When ordered Ge₀.₁₂₅Si₀.₈₇₅ in P3m1 is calculated with DFT-PBE, the computed minimum direct band gap is 0.858 eV. When SnMoS₄ in P-6m2 is calculated with PET-OMat-S+D3(BJ) (machine-learned potential), the volume is 19.6 Å³ per atom. We ran DFT-PBE on HfWO₄ in Cmmm (-3% uniaxial strain along [001]) and found that its near-Fermi-level density of states (DOS, window half-width ≈ 0.2 eV) is 0.672 states/eV per atom, its E_strain is 6.555 meV/atom and its longitudinal stress in uniaxial tension (+) or compression (−) is -5.927 GPa. When ordered Ga₀.₇₅Al₀.₂₅N in Pm is calculated with DFT-r2SCAN, the hole effective mass m_h* harmonically averaged over directions is 0.521 m_e. We ran GFN1-xTB (tight binding) on Mo4S7Se in P3m1 (-0.5% biaxial strain in the (0001) plane) (remark: doubtful: it relaxed to a cell whose proportions differ from the given one's by over 8%) and found that its hole effective mass m_h* harmonically averaged over directions is 1.099 m_e, its E_strain is 0.493 meV/atom and its mean in-plane stress σ_∥ (positive = tensile) is -0.907 GPa. When MgZn3O4 in Pm is calculated with PBE+D3, the computed E_g is 1.27 eV. In the lab, Mg0.25Zn0.75O (alloy, wurtzite, P63mc) shows a band gap of 3.8 eV (film, 300 K, optical absorption). We ran rSCAN on Si4CGe3 in Amm2 (+1% uniaxial strain along [010]) and found that its near-Fermi-level density of states (DOS, window half-width ≈ 0.2 eV) is 0.090 states/eV per atom. When SiO2 in P6222 (-2% biaxial strain in the (11-20) plane) is calculated with PBE+D3(BJ), the CBM effective mass is 0.54 m_e. Experimentally, SiO2 (amorphous) has an electron mass of 0.5 m_e (film, tunnelling effective mass, thermally grown thin oxide, Fowler-Nordheim tunnelling). When Zn₂C in Fm-3m is calculated with DFT-PBEsol, the modulus of rigidity (Hill average) is 84.87 GPa, the Young's modulus (Voigt–Reuss–Hill average) is 214.4 GPa, the C11 is 314.8 GPa, the C12 is 68.91 GPa, the C44 is 65.98 GPa and the Poisson's ratio (Voigt–Reuss–Hill average) is 0.263. We ran DFT-PBE on ZrMoN₂ in R-3m and found that its unit-cell edge length a is 3.198 Å, its lattice parameter c is 15.06 Å, its volumetric mass density is 8.036 g/cc and its average nearest-neighbor distance ⟨d_NN⟩ is 2.228 Å. We ran SevenNet-l3i5 (machine-learned potential) on In2Al5As7 in I-4m2 and found that its volume is 25.3 Å³ per atom. When hcp aluminum (+3% shear strain between [1-100] and [11-20]) is calculated with EAM (force field), the E_strain is 1.459 meV/atom and the shear stress component is 0.927 GPa. We ran DFT-PBE on BaPbFeBiO₆ in F-43m (spins alternating (001) planes) and found that its maximum site-projected spin moment is 2.576 μB. We ran PBEsol+U on α-bismuth ferrite (remark: doubtful) and found that its hole effective mass m_h* harmonically averaged over directions is 1.518 m_e. When NaLaFeTaO₆ in F-43m is calculated with DFT-PBEsol (remark: doubtful), the magnetic moment is 0.47 Bohr magnetons per atom. When Ru3RhCo2Al6 in Cm (-1.2% biaxial strain in the (001) plane) is calculated with DFT-PBEsol, the volume is 12.4 Å³ per atom. We ran DFT-PBE on wurtzite boron nitride (+2% biaxial strain in the (10-10) plane) and found that its E_strain is 14.26 meV/atom and its mean in-plane stress σ_∥ (positive = tensile) is 18.38 GPa. We ran revPBE+D3(BJ) on gray antimony (Sb) (-1.5% biaxial strain in the (0001) plane) (remark: doubtful) and found that its near-Fermi-level density of states (DOS, window half-width ≈ 0.2 eV) is 0.159 states/eV per atom. When GeBi2Se2Te2 in R3m is calculated with PET-MAD-S 1.6 (machine-learned potential) (remark: without LO-TO splitting), the highest phonon wavenumber at q = 0 (without LO–TO splitting) is 173 cm^-1. We ran PET-OMat-S (machine-learned potential) on VSi in F-43m and found that its volume is 21.3 Å³ per atom. We ran DFT-PBE on Ba3AsBi in P63/mmc and found that its volume is 44.3 Å³ per atom. When VWN₂ in Imm2 (-2% biaxial strain in the (010) plane) is calculated with rev-vdW-DF2, the near-Fermi-level density of states (DOS, window half-width ≈ 0.2 eV) is 0.468 states/eV per atom and the average v_F is 4.423 10⁵ m/s. We ran DFT-PBE on Mo₃CrN₄ in P-6m2 and found that its volume is 9.6 Å³ per atom. When potassium niobate in R-3 is calculated with HSE06@PBE, the computed minimum direct band gap is 6.110 eV.